Computed values

We ran revTPSS on orthorhombic Ag$_2$GeS$_3$ (Cmc2$_1$) and found that its volume per atom is 22.1 Å3/atom. Experimentally, Ag2GeS3 (Cmc21) has a volume of 22.06 Å³/atom (diffraction).
We ran optB86b-vdW on triclinic FeGe(OH)$_6$ (P1) and found that its volume per atom is 7.5 Å3/atom.
We ran PBE0 on orthorhombic CsTmCdTe$_3$ (Cmcm) and found that its volume per atom is 37.9 Å3/atom. Experiment gives it a volume of 36.54 Å³/atom (293 K, diffraction).
We ran r2SCAN+D3 on hexagonal La2O2S (P-3m1) and found that its volume per atom is 19.6 Å3/atom. When La2O2S (P-3m1) is measured, the volume is 19.70 Å³/atom (diffraction).
We ran LDA on trigonal RbAg$_2$SbS$_4$ (P3$_2$21) and found that its volume per atom is 24.9 Å3/atom. In experiments on RbAg2SbS4 (P3221), the volume is 26.49 Å³/atom (diffraction).
We ran LDA on K3SmGa3B12S12I (P6322) and found that its volume per atom is 19.9 Å3/atom. Experimentally, K3SmGa3B12S12I (P6322) has a volume of 21.05 Å³/atom (293 K, diffraction).
We ran HSEsol on rhombohedral CoTiO$_3$ (R-3) and found that its volume per atom is 10.0 Å3/atom. Experimentally, CoTiO3 (R-3) has a volume of 10.31 Å³/atom (diffraction).
When L12 PdAu$_3$ is calculated with PBEsol, the volume per atom is 16.3 Å3/atom.
We ran SCAN on CsCl-type TmCd (Pm-3m) and found that its volume per atom is 24.2 Å3/atom. In the lab, it shows a volume of 24.21 Å³/atom (diffraction).
When monoclinic BaSm$_2$Ti$_4$O$_{12}$ (Pm) is calculated with BLYP, the volume per atom is 13.1 Å3/atom.
When Cd3As2 (I41/acd) is calculated with optB86b-vdW, the volume per atom is 25.9 Å3/atom. Measurements on it find a volume of 25.36 Å³/atom (100 K, diffraction).
We ran BEEF-vdW on θ-CuAl$_2$ (I4/mcm) and found that its volume per atom is 15.0 Å3/atom. Experiment gives it a volume of 14.96 Å³/atom (diffraction).
When orthorhombic Ba$_3$Tb$_2$P$_4$S$_{16}$ (Pbcn) is calculated with rVV10, the volume per atom is 25.2 Å3/atom. As measured, it has a volume of 24.74 Å³/atom (293 K, diffraction).
When skutterudite IrAs$_3$ is calculated with LAK, the volume per atom is 19.9 Å3/atom. Experimentally, it has a volume of 18.97 Å³/atom (diffraction).
When monoclinic Li$_2$WO$_3$(TeO$_3$) (P2$_1$/c) is calculated with BEEF-vdW, the volume per atom is 12.9 Å3/atom. In the lab, it shows a volume of 12.21 Å³/atom (293 K, diffraction).
When monoclinic CsBi$_4$Te$_6$ (C2/m) is calculated with vdW-DF2, the volume per atom is 42.5 Å3/atom. Experimentally, CsBi4Te6 (C2/m) has a volume of 36.49 Å³/atom (293 K, diffraction).